Compound  Symmetry  Case  Method  Remark  Result  expt.
Bi2CoAlO6  Pmm2  -  DFT-HSE06  not the ground state  largest on-site spin moment 3.058 μB  -
niobium tungsten selenide NbW3Se8  Pmm2  -  DFT-r2SCAN  doubtful: it includes the strain energy of another functional's geometry  ΔE_f -0.68 eV/atom  -
δ-HAlO2  Pmn2_1  -  DFT-PBE  -  K_0 151 GPa  bulk modulus 162.9 GPa (single crystal, Brillouin scattering)
hafnium vanadium nitride HfVN2  P-6m2  biaxial ε_∥ = -1.2%, (0001) plane  DFT-r2SCAN  -  atomic volume 9.9 Å3/atom  -
In7N4P3  R3m  -  PET-MAD-S 1.6 (machine-learned potential)  -  atomic volume 19.5 Å3/atom  -
tin copper oxide SnCuO2  P4/nmm  -  PBE+D3(BJ)  doubtful  c 7.868 angstrom  -
Ta2W2Se7Te  P3m1  -  PBE+D3(BJ)  -  calculated electronic band gap 0.00 eV  -
ordered MgSn0.75Si0.25P2  P3m1  -  PET-OMat-S (machine-learned potential)  -  frequency of the lowest Γ-point optical mode (negative values denote imaginary frequencies) 45.63 cm-1  -
hafnium titanium vanadium silicide Hf2TiVSi4  Pmm2  -  DFT-PBEsol  -  density of states within about 0.2 eV of the Fermi energy 0.623 states/eV per atom  -
Mg17Gd2Tc4  I-42m  -  PBE+U  -  net magnetic moment μ 0.62 μB per atom  -
aluminum sulfide Al3S4  Fd-3m  -  vdW-DF-C09  without LO-TO splitting  highest-frequency Γ mode without LO–TO splitting 399 cm-1  -
In3I2Br  P-6m2  -  MS2  -  m_h* (harmonic average over directions) 0.223 m_e  -
cesium lithium chromium oxide CsLiCrO4  F-43m  biaxial ε_∥ = +1.5%, (111) plane  DFT-PBE  without LO-TO splitting  highest-frequency Γ mode without LO–TO splitting 911 cm-1  -
Pd-Fe compound PdFe  R-3m  -  revTPSS  -  calculated electronic band gap 0.00 eV  -
NbHfCN  R3m  -  DFT-PBE  -  volumetric mass density 10.66 g/cm^3; nearest-neighbor distance averaged over all atoms 2.246 angstrom; length of lattice vector a 3.194 angstrom; c 15.74 angstrom; mean Nb-site bond distance (CN = 6) 2.252 angstrom  -
TaSSe  P6_3mc  at 1 GPa  vdW-DF-C09  -  calculated electronic band gap 0.00 eV  TaSSe (1T, P-3m1) at ambient pressure: band gap 0 eV (a metal, no gap)
MoN  P63/mmc  +2.4% uniaxial strain along [0001]  DFT-r2SCAN  -  strain energy E_s 11.17 meV/atom; applied uniaxial stress (σ > 0 for tension) 14.84 GPa  -
In2Ge2O7  Fd-3m  biaxial ε_∥ = +2%, (001) plane  revPBE  doubtful  m_h* (harmonic average over directions) 1.750 m_e  -
Ti-Nb-Li compound TiNb3Li4  Im-3m  biaxial ε_∥ = -2%, (111) plane  DFT-PBEsol  -  atomic volume 14.5 Å3/atom  -
ordered Mg0.25Hg0.25Zn0.5Te  P-4m2  -1.5% [100] uniaxial strain  PET-OMat-S (machine-learned potential)  -  frequency of the lowest Γ-point optical mode (negative values denote imaginary frequencies) 28.73 cm-1  -
manganese sulfide MnS  R-3m  -  vdW-DF-cx  -  atomic volume 16.2 Å3/atom  MnS (F-43m): volume 21.95 Å³/atom (diffraction)
ordered Ta0.5Nb0.5SSe  -  freestanding sheet  DFT-PBEsol  -  E_vac − E_F 5.02 eV  -
cadmium chloride CdCl2  Pnnm  -  DFT (LDA)  -  calculated electronic band gap 2.74 eV  CdCl2 (R-3m): band gap 6.4 eV (single crystal, near-normal-incidence reflectance)
ordered Mg0.4Cd0.6O  R3m  -  MACE-MPA-0 (machine-learned potential)  -  ΔE_f -1.74 eV/atom  -
ordered WS1.5Se0.5  P3m1  biaxial ε_∥ = +0.5%, (0001) plane  PBE+D3(BJ)  -  frequency of the lowest Γ-point optical mode (negative values denote imaginary frequencies) 28.20 cm-1; mean clamped-ion dielectric constant 12.12; direction-averaged n(0) 3.481  -
Co-Pt compound CoPt  Pm-3m  -  SevenNet-l3i5 (machine-learned potential)  doubtful: the cell is unstable against strain in DFT  elastic stiffness constant C11 153.1 GPa; elastic stiffness constant C12 234.0 GPa; elastic stiffness constant C44 152.9 GPa  -
Ti2Mo2Ge3Si5  Amm2  -  AM05  -  calculated electronic band gap 0.00 eV  -
NbP  P-6m2  -0.75% biaxial strain in the (0001) plane  DFT-PBEsol  -  atomic volume 15.4 Å3/atom  -
zirconium platinum nickel silicide Zr2PtNiSi4  Pm  -  PET-OMat-S (machine-learned potential)  without LO-TO splitting  highest-frequency Γ mode without LO–TO splitting 380 cm-1  -
ordered Ga0.5Al0.5P  P3m1  +1.5% [11-20] uniaxial strain  PBE+D3  -  m_h* (harmonic average over directions) 0.313 m_e; strain energy E_s 1.818 meV/atom; applied uniaxial stress (σ > 0 for tension) 1.861 GPa  -
Sc2GeSiO7  Cm  -  DFT-PBEsol  -  shear modulus (VRH average) 58.59 GPa; VRH-averaged elastic modulus E 155.3 GPa; ν_H 0.325; v_L (polycrystal) 7.672 km/s; polycrystalline shear wave velocity 3.908 km/s  -
gallium antimonide GaSb  -  +2% [001] uniaxial strain  DFT-r2SCAN  -  strain energy E_s 2.198 meV/atom; applied uniaxial stress (σ > 0 for tension) 1.345 GPa  -